formula & symmetry & case & theory & remark & cell volume per atom [Å^3/atom] & experiment \\
\hline
Ba4BiOP & I4mm, no. 107 & - & HSE & - & 35.0 & - \\
BaZnInSn & R3m & - & AM05 & - & 29.4 & - \\
Cu3In & I4/mmm & - & optB88-vdW & - & 14.4 & - \\
barium polonide (BaPo) & Fm-3m, no. 225 & - & LDA+SOC & - & 43.2 & - \\
PbSSeSr & P4/mmm, no. 123 & - & PET-OMat-S (machine-learned potential) & - & 29.2 & - \\
Al4As4InSb & Imm2, no. 44 & biaxially strained by +1% in the (001) plane & TM & - & 25.0 & - \\
AuCuGe2Sr & I-4m2, no. 119 & biaxially strained by +2.25% in the (001) plane & HSE12 & - & 20.6 & - \\
Pd2ScSi2 & I4/mmm, no. 139 & - & HISS & - & 15.8 & - \\
zinc-blende cadmium(II) selenide & F-43m, no. 216 & - & GGA-PBEsol & - & 28.2 & CdSe (P63mc): volume = 28.05 Å³/atom (diffraction) \\
MgZn2Cd4O7 & Imm2 & - & MACE-MPA-0 (machine-learned potential) & - & 14.8 & - \\
Ga4Sb2SnTe & I-42m, no. 121 & pressure: 2 GPa & HSE & - & 28.4 & - \\
half-Heusler AsHfRh & - & - & PET-OMAD-S+D3(BJ) (machine-learned potential) & - & 17.6 & - \\
YAlN2 & P3m1 & -0.5% biaxial strain in the (10-10) plane & PET-OMAD-S (machine-learned potential) & - & 14.0 & - \\
cadmium germanium nitride (CdGeN2) & R-3m, no. 166 & - & r²SCAN & - & 16.3 & - \\
S6SeTeW4 & Cm, no. 8 & - & optPBE-vdW & - & 20.5 & - \\
Hf2TaMo3 & P4mm & - & PET-OMat-S (machine-learned potential) & - & 17.9 & - \\
hexagonal boron nitride & - & pressure: 4 GPa & DFT-LDA & - & 7.9 & BN (P63/mmc) at ambient pressure: volume = 9.04 Å³/atom (diffraction) \\
V5Ge & Cmmm & at 10 GPa & HSE & - & 12.6 & - \\
Al2GeS & I-42d & - & PET-MAD-S 1.6 (machine-learned potential) & - & 21.8 & - \\
Ag2O7Sb2 & C2/m, no. 12 & - & N12 & doubtful: it relaxed to a cell whose proportions differ from the given one's by over 8% & 15.3 & - \\
AsGeLa2Pd2 & P-6m2, no. 187 & pressure: 4 GPa & AM05 & - & 21.2 & - \\
CsHSe & Ama2, no. 40 & - & DFT-LDA & - & 28.7 & - \\
GeHgIn2Sr & I4mm, no. 107 & - & PET-MAD-S 1.6 (machine-learned potential) & - & 26.2 & - \\
AlAs4B3 & R3m, no. 160 & pressure: 10 GPa & r²SCAN & - & 14.7 & - \\